First-principles data

La₁₅Ni₈O₃₂ (No. 8) by r2SCAN (remark: the magnetic order is undecided) -> largest atomic magnetic moment 1.48 μB, saturation magnetization 0.14 T, magnitude of the spin polarisation of the Fermi-level density of states 100 %, ferromagnetic stabilization energy relative to the lowest competing magnetic order -8 meV per magnetic atom
LaNbGe₃ (No. 194) by r2SCAN -> E_form -0.67 eV per atom
Ni3Cu (I4/mmm), (001) surface by r2SCAN -> surface energy per unit area 2.36 J/m^2
MnCoSi₂ (No. 4) by PBEsol -> cell volume per atom 10.8 Å^3/atom
Ta₂MnAl₃ (No. 166) by r2SCAN -> magnetization M 0.00 μB per atom
HfV₂O₆ (No. 12) by DFT (HSE06) -> HSE06 generalized Kohn–Sham gap underlying the G₀W₀ calculation 2.96 eV
BaSn₃ (No. 139) by r2SCAN -> magnetization M 0.00 μB per atom
zircon-type scandium phosphate by HSE06 -> calculated electronic band gap 6.70 eV [experiment: optical gap 7.0 eV (single crystal, excitonic)]
Ge₃Se₄ (No. 19) by r2SCAN+rVV10 -> cell volume per atom 25.9 Å^3/atom
NdMgNi₄H₇ (No. 216) by r2SCAN -> cell volume per atom 8.5 Å^3/atom
phi-Mn₃Al₁₀ by PBEsol+DMFT at 600 K with a fixed double counting -> share of the density of states projected onto magnetic ions at the poorer gap edge in dynamical mean-field theory (0 if there is no gap or a wide band sets it) 0.00 %
Mg3VO4 (P2/c) by r2SCAN+DMFT at 600 K -> share of the density of states projected onto magnetic ions at the poorer gap edge in dynamical mean-field theory (0 if there is no gap or a wide band sets it) 90 %
Nb₃O (No. 167) by PBEsol+DMFT at 600 K with a fixed double counting -> share of the density of states projected onto magnetic ions at the poorer gap edge in dynamical mean-field theory (0 if there is no gap or a wide band sets it) 0.00 %
HfFe (No. 221) by r2SCAN -> bulk elastic modulus 157 GPa
CuZn₂V₂O₈ (No. 2) by r2SCAN+U+rVV10 -> calculated electronic band gap 2.09 eV
(010) CuGaSeS surface (No. 9) by r2SCAN -> ionization potential (IP) 5.36 eV
Mg2ZnSeS2 (Cmc21), (310) surface by r2SCAN -> surface energy per unit area 0.53 J/m^2
Sr3Al2O6 (C2/m) by r2SCAN -> mass per unit volume 3.47 g/cc, energy above the convex hull of competing phases 244 meV/atom, cohesive energy 5.66 eV per atom
Rb₂Ca(TeO₃)₂ (No. 166) by diffusion Monte Carlo on cohesion (with LDA's fixed nodes, against r2SCAN) -> diffusion Monte Carlo correction to the cohesive energy -0.17 eV per atom
(100) calcium telluride surface (No. 221) by r2SCAN (remark: may be polar) -> surface energy per unit area 1.39 J/m^2
chalcopyrite BeGeAs₂ by r2SCAN+rVV10 -> cell volume per atom 19.6 Å^3/atom
In₂GeTe (No. 122) by HSE06 -> magnetization M 0.00 μB per atom
(20-1) Fe₇Ni₃ surface (No. 12) by r2SCAN -> surface energy per unit area 2.41 J/m^2
C₇H₂N₂S₂F₃ (No. 2), wavelength: 589 by HSE06 with independent particles, at long wavelengths -> static refractive index (HSE06, independent-particle approximation) 2.01, long-wavelength birefringence in the independent-particle approximation with HSE06 bands 0.133